rev-vdW-DF2 run on tetragonal SrCdBiH in P4/nmm (remark: doubtful: it includes the strain energy of another functional's geometry) finished: ΔEf = -0.49 eV atom⁻¹
MGGAC run on SnAt2, two-dimensional crystal, parallel bilayer, At-on-Sn stacking finished: CBM depth below vacuum = 3.59 eV
r2SCAN meta-GGA run on tetragonal Rb2CuAuC4 in P4/mmm, (1+1) SL finished: ΔEf = 0.12 eV atom⁻¹
GGA-PBEsol run on rutile GeO2 finished: ΔEf = -1.76 eV atom⁻¹; vs measured: formation enthalpy = -580.2 kJ/mol (crII, 298.15 K)
r2SCAN meta-GGA run on orthorhombic TaNi3 in Pmmn finished: ΔEf = -0.33 eV atom⁻¹
DFT-LDA run on rhombohedral Ga2GeTe in R-3m finished: theoretical bandgap = 0.00 eV
SevenNet-0 (machine-learned potential) run on tetragonal K2ZnCdF6 in P4/mmm, (1+1) SL finished: ΔEf = -2.47 eV atom⁻¹
HSE06+D3 run on triclinic ZrTiCl4Br4 in P-1, (2+2) SL finished: mean atomic volume = 30.8 Å³/atom
GGA-PBEsol run on hexagonal Hf6MnInBi in P-6 finished: DOS within ~0.4 eV of EF = 0.925 states/eV per atom
r²SCAN+D3(BJ) run on orthorhombic AgC2N3 in Cmcm (remark: doubtful: two programs disagree under rev-vdW-DF2) finished: mean atomic volume = 13.5 Å³/atom; vs measured: AgC2N3 (Pnma): volume = 14.53 Å³/atom (diffraction)
r2SCAN meta-GGA run on NdSF in P4/nmm finished: maximum local spin moment = 2.711 Bohr magnetons
GGA-PBEsol run on tetragonal MnCoRu4Sb2 in P4/mmm, (2+2) SL (remark: not the ground state) finished: DOS within ~0.4 eV of EF = 1.020 states/eV per atom, spin polarisation near the Fermi level = -7.20 %, maximum local spin moment = 3.300 Bohr magnetons
PET-OMAD-S (machine-learned potential) run on orthorhombic TaRuGe in Pnma finished: bulk modulus = 223 GPa
GGA-PBEsol run on hexagonal YLu in P-6m2, (3+3) SL finished: DOS within ~0.4 eV of EF = 1.554 states/eV per atom
GGA-PBEsol run on monoclinic IrCo4 in C2/m finished: lattice parameter along the a axis = 8.321 Å, b-axis lattice constant = 2.553 Å, c-axis length = 6.124 Å, ρ = 12.71 g/cm^3, mean nearest-neighbor separation = 2.440 Å, lattice angle β of the conventional cell = 120.7 deg
HSE06 hybrid DFT run on BaSrCd2Sb4 in P4mm, 3 + 3 superlattice finished: theoretical bandgap = 0.00 eV
GGA-PBEsol run on tetragonal MnCr in P4/nmm, (2+2) SL finished: mean atomic volume = 10.8 Å³/atom
r2SCAN meta-GGA run on B31 RhSi finished: mean atomic volume = 13.7 Å³/atom; vs measured: RhSi (P21/c): volume = 13.04 Å³/atom (diffraction)
GGA-PBEsol run on TiPt4 in R-3m finished: ΔEf = -0.37 eV atom⁻¹
GGA-PBEsol run on orthorhombic HfTi2N in Cmc2_1 finished: mean atomic volume = 14.5 Å³/atom
MVS run on Ni2AsSe2, two-dimensional crystal finished: DOS within ~0.2 eV of EF = 0.450 states/eV per atom
HSE12 run on orthorhombic In3Ga3As2Sb4 in C222, (2+2) SL finished: theoretical bandgap = 0.00 eV
OFR2 run on tetragonal PtSiGe in P4/nmm, (1+1) SL finished: ΔEf = -0.36 eV atom⁻¹
PBEsol+D3 run on rhombohedral Sr2BiBr in R-3m finished: ΔEf = -1.60 eV atom⁻¹